First-principles data

iron platinum silicide FePtSi2 [P2_1], (001) surface, 4.7 Å thick film by SCAN (remark: doubtful) => IP 5.18 eV
titanium vanadium silicide Ti3V2Si3 [P6_3/mcm], substitutional W on the vanadium site, 1/8 substitution by PBEsol => lattice constant a 7.284 Å, lattice constant c 4.914 Å, avg. dopant–NN distance (8 neighbors) 2.558 Å, lattice volume change on a per-atom basis 0.802 %
Ti3N2O3 [Cm], substitutional Nb on the Ti site (site 5 of 6), Nb doping level: 16.7% by TPSS => theoretical max. energy gap near EF 1.642 eV, theoretical HOMO-LUMO energy gap ΔEHL 0.000 eV
Au [Fm-3m], (111) surface, 9.4 Å film by PBEsol => specific surface energy 1.01 J m-2; vs measured: Au (Fm-3m): mean surface energy 1.41 J/m² (near melting point)
GaAlN2 [P3m1], (11-20) surface, 4.8 Å film by r2SCAN+rVV10 => theoretical band gap 1.86 eV
cadmium zinc oxide CdZn2O3 [Imm2], (010) surface, 5.1 Å thick film by PBE => CBM depth below vacuum 4.84 eV
cobalt [Fm-3m], (111) surface, 18.3 Å thick film by MACE-MPA-0 (machine-learned potential) => specific surface energy 2.26 J m-2; vs measured: Co (Fm-3m): mean surface energy 1.95 J/m² (solid at melting point)
zirconium dioxide [P4_2/nmc] by r2SCAN => V/N 11.3 Å³ per atom; vs measured: volume 11.16 Å³/atom (diffraction)
PtNiGe2 [Pmc21] by r2SCAN => density of electronic states g(E) within roughly 0.2 eV on either side of the Fermi level 0.262 states/eV per atom
CoFe3 intermetallic [P4/mmm], (110) surface, 7.9 Å thick film by PBEsol => work function φ 4.93 eV
cadmium indium selenide [I-42m], (101) surface, 15.9 Å thick film by HSE06@PBE => theoretical minimum direct band gap 1.596 eV; vs measured: bulk CdIn2Se4 (α, P-42m): smallest direct gap 1.64 eV (optical absorption)
In3GaPSb3 [Pmm2], neutral Sb-on-P antisite defect, 32-atom supercell by PBE => mean outward NN displacement Δr around the defect 0.203 Å, maximum host-atom displacement 0.232 Å
α-germanium telluride [R3m], (11-20) surface, 6.2 Å thick film by MACE-MPA-0 (machine-learned potential) => specific surface energy 0.36 J m-2
CsRbNa4B2O6 [Pmm2] by PBE => Voigt–Reuss–Hill shear modulus 20.64 GPa, aggregate Young's modulus Y (VRH) 53.89 GPa, largest normal-mode wavenumber at the simulation cell's Brillouin-zone center 1189 cm⁻¹, ΔE_mix vs. Pmmn CsNa2BO3 and Pmmn RbNa2BO3 1.406 meV atom⁻¹, νH 0.306, polycrystalline longitudinal sound velocity 4.619 km s⁻¹
cubic cadmium telluride, (110) surface, 9.3 Å thick film by HSE06 => theoretical minimum direct band gap 2.122 eV; vs measured: bulk CdTe (β, F-43m): band gap 1.44 eV (300 K)
titanium cobalt nickel silicide TiCoNiSi6 [I4mm], (100) surface, 3.6 Å thick film by SevenNet-0 (machine-learned potential) => specific surface energy 1.15 J m-2